Computed values

DFT-PBEsol run on zincblende GaAs, +2.4% uniaxial strain along [111] finished: energy relative to the unstrained cell = 4.832 meV/atom, uniaxial stress, positive in tension = 3.046 GPa
DFT-PBEsol run on Ru2Rh4In5Ga (I4mm, #107), +1% uniaxial strain along [110] finished: density of states within about 0.4 eV of the Fermi level = 0.430 states/eV per atom, energy relative to the unstrained cell = 0.704 meV/atom, uniaxial stress, positive in tension = 1.452 GPa
DFT-HSE06 run on Ruddlesden-Popper Sr3Fe2O6, +1.5% shear strain between [001] and [110] (remark: not the ground state) finished: net moment = 0.91 μB per atom
TM run on Al2BAs3 (I-4m2) finished: calculated smallest direct gap = 0.963 eV
DFT-HSE06 run on B8 BaO, -1% biaxial strain in the (11-20) plane (remark: without LO-TO splitting) finished: top optical phonon = 443 cm⁻¹ [experiment: unstrained BaO (Fm-3m): highest zone-centre phonon 146 cm⁻¹ (infrared TO mode)]
DFT (LDA) run on AgTaWMo (Pmmm) finished: density of states within about 0.2 eV of the Fermi level = 0.804 states/eV per atom, mean Fermi velocity = 4.126 10⁵ m/s
HSEsol run on K3Na3O2S (Cm) finished: calculated band gap = 2.30 eV
DFT-PBEsol run on Nb6WAl (Cmmm) finished: bulk modulus = 189 GPa
SG4 run on TaN (P-62m) finished: calculated band gap = 0.00 eV [experiment: band gap 0 eV (ε, hexagonal, a metal, no gap)]
DFT-r2SCAN run on Ti2SnGeO8 (Cmmm), on the lattice of Hf2SnGeO8 finished: mean distance to the nearest neighbour = 1.982 Å, mean distance from the Ti site to its 6 nearest neighbours = 2.023 Å
DFT-PBEsol run on MgMn3STe3 (C2, #5) finished: energy of formation = -0.27 eV per atom
DFT-HSE06 run on SnGe (Pmna, #53), +2% uniaxial strain along [010], other dimensions held (remark: doubtful: the k-mesh, or the interpolation on it, may be too coarse) finished: density of states within about 0.2 eV of the Fermi level = 0.035 states/eV per atom
B1WC run on La5AgS8 (I-4, #82) finished: calculated band gap = 2.50 eV
optPBE-vdW run on Y2ZnSb4 (P-4m2, #115) finished: energy of formation = -0.67 eV per atom
DFT-r2SCAN run on Zr5Ga (P4/mmm, #123) finished: density of states within about 0.2 eV of the Fermi level = 1.128 states/eV per atom
LAK run on BaCrNiAs2 (I-4m2), at 16 GPa (remark: doubtful) finished: density of states within about 0.2 eV of the Fermi level = 0.253 states/eV per atom, spin polarisation near the Fermi level = 88.48 %, largest spin moment on one atom = 2.774 μB
revTPSS run on T′-phase La2CuO4, -1% biaxial strain in the (001) plane finished: density of states within about 0.2 eV of the Fermi level = 0.107 states/eV per atom
DFT-r2SCAN run on Al7PAs5Sb (R3m) finished: energy of formation = -0.57 eV per atom
DFT-PBEsol run on SrLa2TiO6 (R-3, #148) finished: hole mass (harmonic mean over directions) = 1.535 m_e, shear modulus (Hill average) = 47.88 GPa, Young's modulus (Hill average) = 124.6 GPa, elastic constant C11 = 220.1 GPa, elastic constant C12 = 93.66 GPa
r²SCAN+D3(BJ) run on BaCu2Al (R-3m, #166), +0.75% uniaxial strain along [0001] finished: density of states within about 0.2 eV of the Fermi level = 0.475 states/eV per atom, mean Fermi velocity = 6.094 10⁵ m/s
DFT-PBEsol run on Sc2VZnN (P4/mmm, #123) finished: Drude plasma energy (along c) = 3.570 eV, resistivity times mean free path, ρλ (mean over directions) = 19.14 10⁻¹⁶ Ω m², resistivity times mean free path, ρλ (in the basal plane) = 24.47 10⁻¹⁶ Ω m², resistivity times mean free path, ρλ (along c) = 13.33 10⁻¹⁶ Ω m², Poisson's ratio (Hill average) = 0.220, longitudinal speed of sound in a polycrystal = 7.182 km/s
DFT-PBEsol run on NbW3 (Pm-3n) finished: volume = 16.4 Å³ per atom
r²SCAN+D3(BJ) run on α-CO (P213), at 1.5 GPa finished: lowest optical phonon at the zone centre (negative if imaginary) = 65.80 cm⁻¹
TASK run on Mg6CdZnS8 (P4/mmm, #123) finished: calculated smallest direct gap = 2.040 eV
DFT-PBEsol run on Ca2Zn3CdSe4Te2 (P1, #1) finished: volume = 26.0 Å³ per atom
DFT-PBEsol run on MgCaO2 (R-3m, #166), -2.4% biaxial strain in the (0001) plane finished: static permittivity = 12.5
DFT-r2SCAN run on AlN (Fm-3m), -1% biaxial strain in the (111) plane finished: volume = 8.1 Å³ per atom [experiment: unstrained AlN (P63mc): volume 10.43 Å³/atom (diffraction)]
SOGGA run on MgHfNi2 (Fm-3m, #225) finished: volume = 14.3 Å³ per atom
PET-OMat-S (machine-learned potential) run on Au3Pd2In (P-6m2, #187) finished: shear modulus (Hill average) = 22.37 GPa, Young's modulus (Hill average) = 63.20 GPa, elastic constant C11 = 126.9 GPa, elastic constant C12 = 104.6 GPa, elastic constant C13 = 113.7 GPa, elastic constant C33 = 209.3 GPa
DFT-r2SCAN run on Al3GaSnAs2Se (Cm, #8) finished: volume = 24.9 Å³ per atom
PBEsol+D3(BJ) run on MgZn2SeTe2 (Imm2, #44) finished: calculated band gap = 1.46 eV
DFT-PBEsol run on Sr2ZrTiN4 (P4mm, #99) finished: elastic constant C13 = 78.37 GPa, elastic constant C33 = 176.1 GPa, elastic constant C44 = 53.32 GPa, Poisson's ratio (Hill average) = 0.320